Calculated properties

We ran GLLB-SC on ZrSi3O8 [Fmm2, no. 42] (+3% biaxial strain in the (100) plane) (remark: doubtful) and found that its hole conductivity effective mass (directional harmonic mean) is 2.154 mₑ.

When HfSnS4 [P4/mmm, no. 123] (at 1 GPa) is calculated with DFT-PBEsol, the density of states within about 0.2 eV of the Fermi energy is 0.524 states/eV per atom.

When SnSi3C2Ge2 [Pm, no. 6] (+1.2% shear strain between [001] and [010]) is calculated with DFT (LDA) (remark: doubtful: the k-mesh, or the interpolation on it, may be too coarse), the density of states within about 0.2 eV of the Fermi energy is 0.229 states/eV per atom.

When GeSi2N4 [Cc] (-3% uniaxial strain along [001], other dimensions held) is calculated with DFT-PBEsol, the strain energy per atom is 14.75 meV atom⁻¹ and the σ (uniaxial, tension positive) is -15.56 GPa.

When CdZnSe2 [Pmc21, no. 26] is calculated with rSCAN, the calculated smallest direct gap is 1.213 eV. When CdZnSe2 (alloy, F-43m) is measured, the band gap is 2.1 eV (experimental value quoted from Adachi's 2009 compilation).

When Au4Li [R-3m, no. 166] (-1% biaxial strain in the (0001) plane) is calculated with DFT (r2SCAN), the density of states within about 0.2 eV of the Fermi energy is 0.261 states/eV per atom.

We ran DFT (r2SCAN) on 4H-ZnS (+3% biaxial strain in the (0001) plane) and found that its atomic volume is 20 Å3/atom. Experiment gives unstrained ZnS (4-layer polytype, P63mc) a volume of 19.81 Å³/atom (diffraction).

We ran PET-MAD-S 1.6 (machine-learned potential) on Ga4Al4N7Sb [Pm, no. 6] and found that its lowest q = 0 optical phonon frequency ν_opt (minus sign if imaginary) is 20.54 cm^-1.